Simulation summary

Formula & Space group & Case & expt. & Functional & Remark & Atomic volume [Å³ per atom] \\
\hline
Na6FeO4 & P63mc & - & - & PBE+U & - & 14.8 \\
tetragonal MnO₂ & P4₂nm, #102 & - & MnO2 (P42/mnm): volume 9.24 Å³/atom (diffraction) & PBE & - & 9.4 \\
BaCaSn2O6 & Pm & - & - & rigid-ion Morse (force field) & doubtful & 13.5 \\
tetragonal InCa₂LiO₄ & P4/mmm, #123 & - & - & PBE & - & 13.5 \\
M'-TaYO₄ & - & at p = 7.5 GPa & TaYO4 (P2/c) at ambient pressure: volume 12.25 Å³/atom (diffraction) & PBE & - & 12.0 \\
monoclinic TiZr₄N₅ & C2/m, #12 & (001) biaxial strain, ε = +1.5% & - & PBE & - & 11.9 \\
hexagonal Sn₆Co₆Mg & P6/mmm, #191 & - & - & PET-OMat-S (machine-learned potential) & - & 16.3 \\
trigonal Al₃In₅N₈ & P3m1, #156 & - & - & MACE-MPA-0 (machine-learned potential) & - & 14.0 \\